Simulation summary

Compound & Space group & Method & Volume [Å³ per atom] & measured \\
\hline
Pb2GeO4 & P42/mbc & r²SCAN+rVV10 & 15.4 & - \\
Ta₂Ti₄C₅ & C2/m, No. 12 & DFT-r2SCAN & 11.4 & - \\
Ca₇GeRu₁₆O₄₈ & Cm, No. 8 & DFT-PBEsol & 12.3 & - \\
MoAl2 & Fddd & DFT-r2SCAN & 15.2 & - \\
KAu6In4 & P-6m2 & r²SCAN+rVV10 & 21.7 & - \\
Sb₄Se₃S₃ & Pmc2₁, No. 26 & r²SCAN+rVV10 & 25.9 & - \\
NbTb₃O₇ & Cmcm, No. 63 & DFT-r2SCAN & 13.2 & - \\
Zr₄GeSi₇ & P-1, No. 2 & DFT-r2SCAN & 16.9 & - \\
OsPr₃O₇ & Cmcm, No. 63 & DFT-HSE06 & 14.3 & - \\
AlLaCaO₄ & C2/m, No. 12 & DFT-HSE06 & 12.1 & - \\
SnNi₂Te₂ & P6₃/mmc, No. 194 & r²SCAN+rVV10 & 20.7 & - \\
TaZrN & P4/nmm, No. 129 & DFT-PBEsol & 14.2 & - \\
Y₂O₂Te (yttrium oxytelluride) & I4/mmm, No. 139 & DFT-r2SCAN & 19.2 & - \\
MgH₂Se₂O₈ & P2₁/c, No. 14 & r²SCAN+rVV10 & 11.9 & volume = 12.22 Å³/atom (diffraction) \\
Sc₄SbTe₃ & I4/mmm, No. 139 & DFT-r2SCAN & 25.5 & - \\
AuTl5Bi2 & C2/c & DFT-r2SCAN & 30.3 & - \\
AlTiHf & P6₃/mmc, No. 194 & DFT-r2SCAN & 18.3 & - \\
Ga₇Ag₈SbTe₈S₈ & P1, No. 1 & HSEsol & 25.4 & - \\
WPa₁₅N₁₆ & Im-3m, No. 229 & DFT-r2SCAN & 14.7 & - \\
Ta2Ru3 & I4/mmm & DFT-r2SCAN & 15.6 & - \\
Sr₅Ge₂N₆ & P2₁2₁2₁, No. 19 & DFT-r2SCAN & 17.3 & - \\
LaLiSe₂ & P2₁/c, No. 14 & DFT-r2SCAN & 24.5 & - \\
ZnRhLa & Pnma, No. 62 & r²SCAN+rVV10 & 20.3 & - \\
Y2AgTe & Cmcm & r²SCAN+rVV10 & 26.9 & - \\